Calculated properties

formula	symmetry	case	observed	theory	remark	result
Ba2SrSn3O9	P4/mmm	-	-	rigid-ion Morse (force field)	-	atomic volume 13.8 Å3/atom
NaCuVO4	Cmcm	-	-	rev-vdW-DF2	doubtful: it includes the strain energy of another functional's geometry	heat of formation -1.87 eV/atom
Nd2CoO4	I4/mmm	-	-	DFT (PBE)	-	lattice parameter a 3.772 angstrom; c-axis length 12.52 angstrom; crystallographic density D_x 7.671 g/cm³; average distance from each atom to its closest neighbor 2.100 angstrom
NbBr4	C2/m	+4.5% biaxial strain in the (100) plane	-	rev-vdW-DF2	-	ΔE vs. the undeformed cell 13.36 meV per atom; average in-plane normal stress (+ tensile, − compressive) 1.571 GPa
Pd2CoNiSn2Si2	Pm	-	-	DFT (PBE)	-	heat of formation -0.28 eV/atom
BaCa2F6	P-3m1	-0.8% biaxial strain in the (0001) plane	-	DFT (PBEsol)	-	ΔE vs. the undeformed cell 0.961 meV per atom; average in-plane normal stress (+ tensile, − compressive) -0.907 GPa
ZrSn4S10	P-3m1	(0001) in-plane biaxial strain of -1.6%	-	PBE+D3(BJ)	-	atomic volume 21.9 Å3/atom
KBiZr2O6	Fm-3m	-	-	r2SCAN meta-GGA	doubtful	electron band mass 0.28 m₀
MgZnO2	P3m1	-	-	PET-OMat-S+D3(BJ) (machine-learned potential)	-	lowest zone-centre optic mode frequency (negative when imaginary) 129.6 1/cm
BaMnSb2	I4/mmm	uniaxial strain ∥ [110]: +1.5%	BaMnSb2 (I4/mmm): ordered moment = 3.95 μB (for Mn, at 4 K, by neutron diffraction, on a single crystal)	DFT (PBE)	-	largest single-site spin moment (m_max) 3.782 μ_B; ΔE vs. the undeformed cell 1.470 meV per atom; uniaxial normal stress (compression negative) 0.982 GPa
CoPt3Ge2Si2	Pm	-	-	DFT (PBEsol)	-	atomic volume 14.6 Å3/atom
Hf2NbN3	I4/mmm	uniaxial strain ∥ [001]: +1.2%	-	r2SCAN meta-GGA	-	mean transverse strain ε_trans -0.186 %
IrAgCd4Al2	R3m	cell parameters taken from IrAgCd4In2	-	DFT (PBEsol)	-	average distance from each atom to its closest neighbor 2.778 angstrom; mean Al-site bond distance (CN = 14) 3.121 angstrom
IrCoNi2Si8	P4mm	-	-	PET-OMat-S (machine-learned potential)	-	heat of formation -0.42 eV/atom
In6P3As2Sb	P3m1	-	-	PET-OMAD-S (machine-learned potential)	-	atomic volume 27.7 Å3/atom
W2Mo2S5Se3	P3m1	-	-	r2SCAN+D3(BJ)	-	computed band gap 0.37 eV
cubic HfO2	-	-	HfO2 (phase not stated): formation enthalpy = -1147.7 kJ/mol	PW91	doubtful: it includes the strain energy of another functional's geometry	heat of formation -3.55 eV/atom
Ba2LaSbO6	R-3	-	-	MACE-MPA-0 (machine-learned potential)	-	heat of formation -2.78 eV/atom
SiCO4	P21	(010) in-plane biaxial strain of +1.6%	-	r2SCAN meta-GGA	-	computed minimum direct band gap 7.210 eV
alpha-quartz SiO2	P3221	uniaxial strain ∥ [1-100]: +1%	unstrained SiO2 (P42/mnm): optical gap = 8.75 eV (single crystal, 290 K, optical absorption threshold)	AM05	-	computed minimum direct band gap 6.100 eV
SrAuAs	P63/mmc	(10-10) in-plane biaxial strain of -3%	-	DFT (PBE)	-	atomic volume 24.4 Å3/atom
antiperovskite Ca3PbO	-	uniaxial strain ∥ [110]: +1%	-	r2SCAN meta-GGA	-	ΔE vs. the undeformed cell 0.728 meV per atom; uniaxial normal stress (compression negative) 1.159 GPa
Y4Sb2Se3	P-43m	-	-	r2SCAN meta-GGA	-	crystallographic density D_x 4.235 g/cm³; average distance from each atom to its closest neighbor 2.888 angstrom; lattice parameter a 6.895 angstrom; mean Se-site bond distance (CN = 4) 2.931 angstrom
TaMoPt4Si6	Pm	-	-	MACE-MPA-0 (machine-learned potential)	-	lowest zone-centre optic mode frequency (negative when imaginary) 43.58 1/cm
RuNbO4	Cmmm	(100) in-plane biaxial strain of +2.4%	-	DFT (PBE)	-	electronic DOS in a window of about ±0.2 eV centered on the Fermi energy 0.679 states/eV per atom; spin polarization near the Fermi level -45.80 %; largest single-site spin moment (m_max) 0.542 μ_B; ΔE vs. the undeformed cell 17.33 meV per atom; average in-plane normal stress (+ tensile, − compressive) 8.719 GPa
WSTe	P-6m2	-	-	rev-vdW-DF2	-	crystallographic density D_x 8.886 g/cm³; average distance from each atom to its closest neighbor 2.584 angstrom; lattice parameter a 3.339 angstrom; mean W-site bond distance (CN = 6) 2.584 angstrom
In3As2Sb	Imm2	uniaxial strain ∥ [100]: -3%	-	DFT (PBE)	-	ΔE vs. the undeformed cell 5.850 meV per atom; uniaxial normal stress (compression negative) -1.981 GPa
IrCoNi2Si4	Pm	(001)-plane biaxial strain: +3%, cell clamped out of plane	-	MACE-MPA-0 (machine-learned potential)	-	ΔE vs. the undeformed cell 25.80 meV per atom; average in-plane normal stress (+ tensile, − compressive) 10.02 GPa
Sc4CdPb	P-6m2	uniaxial strain ∥ [1-100]: +3%	-	DFT-LDA	-	electronic DOS in a window of about ±0.2 eV centered on the Fermi energy 1.390 states/eV per atom
In3GaPAs3	Pmm2	uniaxial strain ∥ [100]: -1.5%	-	DFT (PBEsol)	-	lattice parameter a 4.127 angstrom; lattice constant b 4.197 angstrom; c-axis length 11.98 angstrom; crystallographic density D_x 5.362 g/cm³; average distance from each atom to its closest neighbor 2.538 angstrom; smallest first-neighbour distance of gallium 2.476 angstrom
Fe2CoPtB2	Cm	-	-	DFT (PBEsol)	-	atomic volume 9.6 Å3/atom
NdFeAgSi3	P-6m2	-	-	DFT (PBE)	-	crystallographic density D_x 6.594 g/cm³; average distance from each atom to its closest neighbor 2.583 angstrom; lattice parameter a 5.345 angstrom; c-axis length 3.992 angstrom; mean Ag-site bond distance (CN = 6) 2.595 angstrom